Crystal, Symmetry, Case, Method, Remark, Result, measured
Fe2PtNi2, I4mm, -, PBEsol, doubtful, heat of formation -0.1 eV/atom, -
KCr3O8, C2/m, +2% uniaxial strain along [001], HSE06, -, theoretical energy gap 2.4 eV, -
PbZrSe2Te, -, nanosheet, r²SCAN, doubtful: it includes the strain energy of another functional's geometry, heat of formation -1.0 eV/atom, -
CdZn2S3, P3m1, (0001) in-plane biaxial strain of +0.8%, mBJ, -, hole effective mass (harmonic mean over directions) 0.809 mₑ, -
cubic BaNbO3, -, -, PET-OMAD-S (machine-learned potential), -, average volume per atom 14 Å³ per atom, volume = 13.18 Å³/atom (diffraction)
ZrTa2C2Si, P-3m1, -, MACE-MPA-0 (machine-learned potential), -, K0 199 GPa, -
WPtS4, C2/m, at 3 GPa, HSE06, -, theoretical energy gap 0.9 eV, -
SbAgF4, R-3m, -, PBE, -, average volume per atom 16 Å³ per atom, -